Calculated properties

Calculations on Cu2Ti (P6/mmm) with SOGGA11 yield a density of states within about 0.2 eV of the Fermi level of 0.810 states/eV per atom and a mean Fermi velocity of 3.678 10⁵ m/s.
Calculations on Cd2Si2P3Sb (C2) (on the lattice of Cd2Si2P3As) with HSE06 hybrid DFT yield a calculated smallest direct gap of 1.312 eV.
With DFT (PBEsol), we obtain for SrPdZn (P-6m2) (remark: without LO-TO splitting) a top optical phonon of 193 cm⁻¹.
Calculations on Br6F3LuY2 (C2/m) with SevenNet-l3i5+D3(BJ) (machine-learned potential) yield a shear modulus (Hill average) of 12.22 GPa, a Young's modulus (Hill average) of 29.79 GPa, a highest zone-centre vibration of the computed cell of 459.2 cm⁻¹, an energy of mixing from YFBr2 and LuFBr2 in the Immm structure of -0.475 meV/atom and a Poisson's ratio (Hill average) of 0.219.
With AM05, we obtain for Na6In2As3P (Cm) a mean electron mass of 0.08 electron masses.
Calculations on half-Heusler BiHfIr with DFT-LDA yield a lowest optical phonon at the zone centre (negative if imaginary) of 141.0 cm⁻¹.
With optB86b-vdW, we obtain for C11b PdZr2 a volume of 19.7 Å³ per atom. As measured, it has a volume of 19.87 Å³/atom (diffraction).
With r2SCAN meta-GGA, we obtain for Ge4MoV (C2/m) a density of states within about 0.2 eV of the Fermi level of 0.382 states/eV per atom, a Drude plasma energy (mean over directions) of 3.545 eV and a resistivity times mean free path, ρλ (mean over directions) of 17.56 10⁻¹⁶ Ω m².